Simulation summary

Q: What does SevenNet-l3i5 (machine-learned potential) give for Ag<sub>2</sub>La<sub>2</sub>O<sub>5</sub> [C2/m, monoclinic] (-4.5% isotropic strain within the (100) plane)?
A: The volume is 14.9 Å³/atom.

Experimentally, unstrained Pt (Fm-3m) has a volume of 15.08 Å³/atom (diffraction).
Task: estimate the r²SCAN+rVV10 result for fcc Pt (uniaxial strain ε = +1% along [111]).
Answer: volume 15.3 Å³/atom

Q: What does PET-MAD-S 1.6 (machine-learned potential) give for Cs2Rb3LiF6 [C2]?
A: The volume is 22.6 Å³/atom.

Q: What does MACE-MPA-0+D3(BJ) (machine-learned potential) give for InMn<sub>2</sub>AgTe<sub>4</sub> [I-42m, tetragonal]?
A: The volume is 32.1 Å³/atom.

Q: What does optPBE-vdW give for Pd<sub>9</sub>Fe<sub>2</sub>Hf [P-3m1, trigonal] (remark: not the ground state)?
A: The volume is 15.4 Å³/atom.

Q: What does PET-MAD-S 1.6 (machine-learned potential) give for KNS3 [R3m]?
A: The volume is 24.7 Å³/atom.

When NbKO3 (P4mm) is measured, the volume is 12.98 Å³/atom (diffraction).
Task: estimate the r²SCANh result for rhombohedral perovskite NbKO<sub>3</sub>.
Answer: volume 12.9 Å³/atom

Q: What does PBEsol give for AuRb<sub>3</sub>I<sub>2</sub> [Immm, orthorhombic]?
A: The volume is 46.1 Å³/atom.